Computed values

half-Heusler MgPdSb in F-43m
functional: DFT (PBEsol)
lattice parameter a: 6.267 angstrom
experimental value: a = 6.283 Å (filled zincblende type)

C49 HfSi2 in Cmcm
functional: DFT (PBEsol)
lattice parameter a: 3.650 angstrom
lattice parameter b: 14.3532 angstrom
cell length c: 3.6353 angstrom
experimental value: a = 3.672, b = 14.57, c = 3.641 Å (diffraction, on the paper's own axes)

wurtzite Al0.67Sc0.33N with B on 4.17% of the cation sites, stress-free, one quasi-random Al30Sc16B2N48 cell
functional: r²SCAN+rVV10
remark: not checked against measurements
lattice parameter a: 3.264 angstrom
cell length c: 4.919 angstrom

chromium-doped zinc blende AlN, 41.7 at.% on the cation sublattice, 0 GPa, Al28Cr20N48 quasirandom supercell, single configuration
functional: DFT (PBEsol)
remark: not checked against measurements; an electronic state is unsure
lattice parameter a: 4.383 angstrom

Ni2TaAl in Fm-3m
functional: DFT (PBEsol)
remark: the lattice has imaginary phonons at 295 K in one or more functionals
lattice parameter a: 5.9203 angstrom
experimental value: a = 5.96 Å

wurtzite AlN with Sc on 8.33% of the cation sites, stress-free, one quasi-random Al44Sc4N48 cell
functional: DFT (PBEsol)
lattice parameter a: 3.150 angstrom
cell length c: 4.993 angstrom

planar-constrained hexagonal h-Al0.67Sc0.33N with 4.17% of the cations replaced by Ca and 4.17% by Si, 0 GPa, Al28Sc16Si2Ca2N48 quasirandom supercell, single configuration
functional: r²SCAN+rVV10
remark: not checked against measurements
lattice parameter a: 3.463 angstrom
cell length c: 4.280 angstrom

a (111) superlattice of perovskite SrTiO3 and CaHfO3, 2 and 2 cation planes in turn, stress-free, space group R3, pseudocubic axes a ≤ b ≤ c
functional: r²SCAN+rVV10
remark: not checked against measurements
lattice parameter a: 3.961 angstrom
lattice parameter b: 3.961 angstrom
unit-cell dimension c: 3.961 angstrom
volume per f.u.: 62.12 Å^3
average cation–anion–cation bond angle between linked octahedra: 157.5 deg
largest deviation of α, β or γ from 90°: 0.5 deg

180° DW on (21-30) in wurtzite-type Al0.750Ga0.250N, IDB*-type boundary kinked every 2½ cells, advancing by displacement of its kinks, a single 216-site random arrangement
functional: r²SCAN+rVV10
lattice parameter a of a single domain: 3.121 angstrom
c-axis lattice constant of the single-domain state: 5.031 angstrom

LaPt2Si2 in P4/nmm
functional: r2SCAN meta-GGA
lattice parameter a: 4.303 angstrom
cell length c: 9.879 angstrom
experimental value: a = 4.282, c = 9.827 Å (CaBe2Ge2-type tetragonal, powder X-ray diffraction)

Ruddlesden-Popper Sr3Ti2O7 with 2 La and 2 Na substituting for Sr per 2 formula units, lowest arrangement found, stress-free, space group Cc, the ideal Ruddlesden-Popper cell's axes a ≤ b
functional: DFT-LDA
remark: not checked against measurements
lattice parameter a: 3.790 angstrom
lattice parameter b: 3.790 angstrom
unit-cell dimension c: 20.302 angstrom
volume per f.u.: 145.81 Å^3
average cation–anion–cation bond angle between linked octahedra: 160.8 deg
largest deviation of α, β or γ from 90°: 0.2 deg

layered hexagonal phase of GaN with a boron cation fraction of 8.33%, constrained to stay flat, epitaxially strained to the (0001) plane of the wurtzite phase at +2% biaxial strain, single Ga44B4N48 SQS
functional: r2SCAN meta-GGA
remark: not checked against measurements
lattice parameter a: 3.194 angstrom
cell length c: 5.049 angstrom

Al–Sc co-doped polar o-phase HfO2 (Pca2_1) with Al on 3.12% and Sc on 3.12% of cation sites, compensated by vacancies on 1.56% of O sites, 0 GPa, Hf30AlScO63 quasirandom supercell, single configuration
functional: r²SCAN+rVV10
remark: not checked against measurements
lattice parameter a: 5.227 angstrom
lattice constant b: 5.012 angstrom
cell length c: 5.033 angstrom

BaSn3 in P6_3/mmc
functional: r2SCAN meta-GGA
lattice parameter a: 7.370 angstrom
cell length c: 5.527 angstrom
experimental value: a = 7.254 Å (hexagonal, single crystal, X-ray diffraction)

Zr3Cu4Ge2 in P-62m
functional: r2SCAN meta-GGA
lattice parameter a: 6.406 angstrom
cell length c: 4.005 angstrom

Al–Sc co-doped polar o-phase ZrO2 (Pca2_1) with Al on 6.25% and Sc on 6.25% of cation sites, compensated by vacancies on 3.12% of O sites, 0 GPa, Zr28Al2Sc2O62 quasirandom supercell, single configuration
functional: r²SCAN+rVV10
remark: not checked against measurements; a more distorted form of the stress-free polar phase is lower
lattice parameter a: 5.240 angstrom
lattice constant b: 5.054 angstrom
cell length c: 5.081 angstrom

La,F-codoped polar orthorhombic ZrO2 (Pca2₁) with La on 12.5% of cation sites and F on 6.25% of anion sites, 0 GPa, Zr28La4O60F4 quasirandom supercell, single configuration
functional: r2SCAN meta-GGA
remark: not checked against measurements
lattice parameter a: 5.363 angstrom
lattice constant b: 5.151 angstrom
cell length c: 5.205 angstrom

Sr-Sn codoped zincblende AlN with 4.17% and 4.17% of the cations replaced, respectively, 0 GPa, Al44Sr2Sn2N48 quasirandom supercell, single configuration
functional: r²SCAN+rVV10
remark: not checked against measurements
lattice parameter a: 4.435 angstrom

Hf0.5Zr0.5O2:Mn (Pca2₁, 3.12% cation-site substitution, 1.56% of O sites vacant for charge balance), 0 GPa, Zr16Hf15MnO63 quasirandom supercell, single configuration
functional: r²SCAN+rVV10
remark: not checked against measurements
lattice parameter a: 5.245 angstrom
lattice constant b: 5.037 angstrom
cell length c: 5.077 angstrom

rock salt GaN with Zn on 12.5% of the cation sites and Zr on 12.5% of the cation sites, stress-free, one quasi-random Ga36Zn6Zr6N48 cell
functional: r²SCAN+rVV10
remark: not checked against measurements
lattice parameter a: 4.289 angstrom

ZrO2:Sr (Pca2₁, 3.12% cation-site substitution, 1.56% of O sites vacant for charge balance), (001) growth plane, +2% biaxial strain, disorder represented by a single quasi-random Zr31SrO63 supercell
functional: DFT-LDA
remark: not checked against measurements
lattice parameter a: 5.327 angstrom
lattice constant b: 5.122 angstrom
cell length c: 4.987 angstrom

(Ta + N)-doped rutile TiO2 (8-f.u. cell, 2 Ti replaced with Ta, 2 O replaced with N), minimum-energy configuration among those examined, no residual stress, sp. gr. P1, rutile parent-cell axes (a ≤ b)
functional: r²SCAN+rVV10
remark: not checked against measurements
lattice parameter a: 4.646 angstrom
lattice parameter b: 4.647 angstrom
unit-cell dimension c: 2.993 angstrom
volume per f.u.: 32.31 Å^3
largest deviation of α, β or γ from 90°: 0.1 deg

scandium-doped zinc blende AlN, 41.7 at.% on the cation sublattice, 0 GPa, Al28Sc20N48 quasirandom supercell, single configuration
functional: DFT-LDA
lattice parameter a: 4.534 angstrom

layered hexagonal phase of AlN with a scandium cation fraction of 33.3%, constrained to stay flat, 0 GPa, Al32Sc16N48 quasirandom supercell, single configuration
functional: r²SCAN+rVV10
lattice parameter a: 3.428 angstrom
cell length c: 4.282 angstrom